First-principles data

We ran PET-OMAD-S (machine-learned potential) on Ag3Cu3Sn2 [Pmm2] (+1% biaxial strain in the (001) plane) and found that its total energy per atom referenced to zero strain is 0.632 meV per atom and its mean in-plane stress (negative in compression) is 0.793 GPa.

When Mg2CdZn3O6 [P3m1] is calculated with PBEsol (remark: doubtful: it includes the strain energy of another functional's geometry), the ΔE_f is -1.8 eV/atom.

When B3AlN2P2 [P3m1] is calculated with PBEsol, the mass density is 3.071 g/cm3, the mean nearest-neighbor separation is 1.731 Å, the cell length a is 3.025 Å, the cell length c is 10.19 Å and the B-site bond distance averaged over the first neighbor shell is 1.725 Å.

When GeSi3O8 [Immm] (-1.5% biaxial strain in the (010) plane) is calculated with optB88-vdW, the hole conductivity effective mass (directional harmonic mean) is 1.319 mₑ.

When Si7C6Ge [R3m] (at 3 GPa) is calculated with rev-vdW-DF2, the cell volume per atom is 12 Å3/atom.

When Cd2PI [R3m] (-1.5% biaxial strain in the (0001) plane) is calculated with PBEsol (remark: without LO-TO splitting), the highest optical phonon frequency at Γ is 305 1/cm.

We ran PW91 on a sheet of ZrNCl and found that its theoretical bandgap is 1.9 eV.

We ran LDA on a 2D sheet of Pb2ZnO3 and found that its electron effective mass is 0.45 mₑ.

We ran PBEsol+SOC on HfSSe [P3m1] and found that its theoretical bandgap is 0.3 eV.

We ran GFN1-xTB (tight binding) on Ga7BN8 [Pm] and found that its cell volume per atom is 12 Å3/atom.

We ran PET-OMat-S+D3(BJ) (machine-learned potential) on indium(II) telluride [P-6m2] and found that its cell volume per atom is 35 Å3/atom. Experiment gives InTe (Fm-3m) a volume of 29.22 Å³/atom (diffraction).

We ran PBEsol on W2MoN3 [Imm2] (Imm2 order with 42% unlike pairs) and found that its DOS within ~0.4 eV of E_F is 0.521 states/eV per atom and its energy relative to the Imm2 ordering with 50% unlike pairs is 1.002 meV per atom.

We ran r2SCAN on L12-ordered Pt3Cr and found that its net magnetization is 0.8 μB per atom. In experiments on it, the saturation moment per atom is 0.545 μB (Cu3Au type, 0 K, ordered state).

When Fe6NbGe6 [P6/mmm] (+4.5% shear strain between [1-100] and [0001]) is calculated with PET-OMat-S (machine-learned potential), the total energy per atom referenced to zero strain is 5.944 meV per atom and the τ_shear is 3.078 GPa.

When rhombohedral bismuth iron oxide (at 10 GPa) is calculated with LDA+U, the theoretical bandgap is 2.1 eV.

We ran SevenNet-l3i5 (machine-learned potential) on Ti3HfO8 [Cmmm] and found that its cell volume per atom is 10 Å3/atom.

When wurtzite SiGe [P63mc] is calculated with GFN1-xTB (tight binding), the cell volume per atom is 23 Å3/atom.

We ran SCAN on TaScH2 [Pmmm] (+1.5% biaxial strain in the (001) plane) and found that its DOS within ~0.2 eV of E_F is 0.344 states/eV per atom and its average Fermi velocity is 3.801 10⁵ m/s.

When Ga7BAs8 [Pm] is calculated with r2SCAN, the cell volume per atom is 21 Å3/atom.

When K3B2Nb3O12 [P31m] (+2.4% biaxial strain in the (0001) plane, other dimensions held) is calculated with PBE0@PBE, the theoretical min. direct gap is 4.794 eV.

When Sc4InN5 [C2/m] (+0.8% biaxial strain in the (001) plane) is calculated with PET-MAD-S 1.6 (machine-learned potential), the cell volume per atom is 12 Å3/atom.

We ran SevenNet-0 (machine-learned potential) on Ni2PdCo [I4/mmm] and found that its ΔE_f is 0.1 eV/atom.

When TaLiS3 [R3c] is calculated with HSE06@PBE, the theoretical min. direct gap is 1.887 eV.

We ran PBEsol on La2F3Br3 [P-6] and found that its cell volume per atom is 21 Å3/atom.